First-principles data

In experiments on SiC (R3m) at ambient pressure, the volume is 10.33 Å³/atom (diffraction). 4H-silicon carbide in P6_3mc (relaxed at 12 GPa from form 1 of P63mc) was studied in Vashishta (force field), where its volume equals 9.8 Å³ per atom. Measurements on NaInTe2 (I4/mcm) at ambient pressure find a volume of 31.53 Å³/atom (diffraction). NaInTe2 in I4/mcm (at 2 GPa) was studied in MACE-MPA-0 (machine-learned potential), where its volume equals 30.0 Å³ per atom. hexagonal Ta2NbV3N6 in P-6 (biaxial ε_∥ = +3%, (0001) plane) was studied in r²SCAN, where its volume equals 11.0 Å³ per atom. Within SCAN, tetragonal Ba2HfZrO6 in P4/mmm (biaxial ε_∥ = -1.6%, (110) plane) is found to have a volume of 14.3 Å³ per atom. Within GFN1-xTB (tight binding), monoclinic TiSnPt2S8 in C2/m (biaxial ε_∥ = +3.6%, (001) plane) (remark: doubtful: it relaxed to a cell whose proportions differ from the given one's by over 8%) is found to have a volume of 20.1 Å³ per atom. HfZr2Ti3N6 in Cm (-3% biaxial strain in the (001) plane) was studied in MACE-MPA-0 (machine-learned potential), where its volume equals 10.5 Å³ per atom. Within PET-OMat-S (machine-learned potential), ZrMn2 Laves phase (+0.75% uniaxial deformation along [11-20]) is found to have a volume of 14.4 Å³ per atom. rhombohedral AgBiO2 in R-3m was studied in PBE+D3(BJ), where its volume equals 18.5 Å³ per atom.